DFT results

compound & symmetry & system & functional & remark & result & experiment \\
\hline
Hf3WCo2Ge3 & Amm2 & - & HSE06 & - & density of states within about 0.2 eV of the Fermi energy 0.311 states/eV per atom & - \\
Ni3AgIn4 & Im-3m & +1.5% shear strain between [001] and [110] & PBEsol & - & density of states within about 0.2 eV of the Fermi energy 0.375 states/eV per atom; energy difference ΔE with respect to the unstrained lattice 0.511 meV atom⁻¹; shear stress 0.743 GPa & - \\
O$_6$RaSb$_2$ & P$\bar{3}$1m, trigonal & - & MGGAC & doubtful & hole effective mass m$_h$* harmonically averaged over directions 1.958 mₑ & - \\
Li$_5$O$_5$Sb & C2/m, monoclinic & - & LDA & - & volume per atom 9.6 Å^3/atom & volume 9.64 Å³/atom (diffraction) \\
ordered Mg$_{0.25}$Cd$_{0.75}$O & Cmmm, orthorhombic & Immm order & r²SCAN & - & volume per atom 12.2 Å^3/atom & - \\
Al$_4$CdSb$_4$Se & R3m, rhombohedral & - & HSE06 & - & calculated direct band gap 1.561 eV & - \\
Ca$_3$O$_8$P$_2$ & Cmce, orthorhombic & - & PBEsol & - & volume per atom 12.6 Å^3/atom & Ca3O8P2 (R-3m): volume 11.42 Å³/atom (diffraction) \\
D019 SnTi$_3$ & P6$_3$/mmc, hexagonal & +1% biaxial strain in the (0001) plane & r²SCAN & - & unit-cell edge length a 5.950 angstrom; unit cell dimension c 4.723 angstrom; theoretical density 6.016 g cm⁻³; average nearest-neighbor distance ⟨d$_{NN}$⟩ 2.913 angstrom; shortest bond length from Ti to its first coordination sphere 2.906 angstrom; distance from Ti to its farthest first-shell neighbor 3.018 angstrom & unstrained SnTi3 (Ni3Sn type, P63/mmc): a = 5.9 Å; unstrained SnTi3 (P63/mmc): density 6 g/cm³ \\
CuF$_6$RbSc & P312, trigonal & - & PBEsol & doubtful: the average over energy may be far from the value at the Fermi level itself, and can even change the other way & density of states within about 0.2 eV of the Fermi energy 0.614 states/eV per atom & - \\
SrIrIn2 & Cmcm & - & optB88-vdW & doubtful: it includes the strain energy of another functional's geometry & formation energy per atom -0.47 eV atom⁻¹ & - \\
C$_4$SiV$_2$Zr & P3m1, trigonal & - & HSE06 & - & calculated band gap E$_g$ 0.00 eV & - \\
BaGd$_2$Se$_3$ & P$\bar{3}$m1, trigonal & - & PBEsol & not the ground state & isotropic aggregate V$_S$ 2.267 km s⁻¹; Debye characteristic temperature from elastic data 250.3 K & - \\
CoSiZr & Pnma, orthorhombic & +2.4% biaxial strain in the (010) plane, other dimensions held & r²SCAN & - & density of states within about 0.4 eV of the Fermi energy 0.674 states/eV per atom; energy difference ΔE with respect to the unstrained lattice 20.44 meV atom⁻¹; mean biaxial stress (tension positive) 8.788 GPa & - \\
F$_4$La$_2$S$_2$Sr & I4/mmm, tetragonal & - & r²SCAN & - & bulk modulus K 92 GPa & - \\
ordered In$_{0.8}$Ga$_{0.2}$P$_{0.2}$As$_{0.8}$ & Imm2, orthorhombic & - & r²SCAN & doubtful: the gap is so narrow that the bands may be inverted & electron effective mass 0.02 mₑ & - \\
HfS$_6$TaV & R$\bar{3}$, rhombohedral & R-3 order with 100% unlike pairs & GAM & doubtful: it includes the strain energy of another functional's geometry & relative energy E$_{rel}$ (reference: R3 ordering) 0.032 meV atom⁻¹ & - \\
IrSe2 & P42/mnm & - & MACE-MPA-0 (machine-learned potential) & - & formation energy per atom -0.08 eV atom⁻¹ & - \\
Ba$_3$O$_9$SrTa$_2$ & P6$_3$/m, hexagonal & - & r²SCAN & - & volume per atom 16.6 Å^3/atom & volume 16.35 Å³/atom (diffraction) \\
AgCaPb$_2$ & P4/nmm, tetragonal & - & HSE12 & - & volume per atom 26.9 Å^3/atom & - \\
In$_5$S$_4$Si & I4/m, tetragonal & on the lattice of Sc5SiS4 & PBEsol & - & density of states within about 0.2 eV of the Fermi energy 0.232 states/eV per atom & - \\
VWZn & P3m1, trigonal & +1% biaxial strain in the (11-20) plane & BEEF-vdW & - & density of states within about 0.2 eV of the Fermi energy 0.852 states/eV per atom; avg. Fermi velocity v$_F$ 2.786 10⁵ m/s; energy difference ΔE with respect to the unstrained lattice 3.172 meV atom⁻¹; mean biaxial stress (tension positive) 3.296 GPa & - \\
S$_3$Se$_5$Sn$_3$Zr & Cm, monoclinic & - & r2SCAN+D3(BJ) & - & formation energy per atom -0.75 eV atom⁻¹ & - \\
C$_5$Ti$_2$WZr$_2$ & R3m, rhombohedral & R3m order with 25% unlike pairs & HSE06 & - & density of states within about 0.4 eV of the Fermi energy 0.177 states/eV per atom & - \\
Mg2RuCu & P4/mmm & +1% biaxial strain in the (110) plane & r²SCAN & - & unit-cell edge length a 4.168 angstrom; unit cell dimension c 3.457 angstrom; theoretical density 5.898 g cm⁻³; average nearest-neighbor distance ⟨d$_{NN}$⟩ 2.707 angstrom; shortest bond length from Ru to its first coordination sphere 2.707 angstrom; distance from Ru to its farthest first-shell neighbor 2.974 angstrom & - \\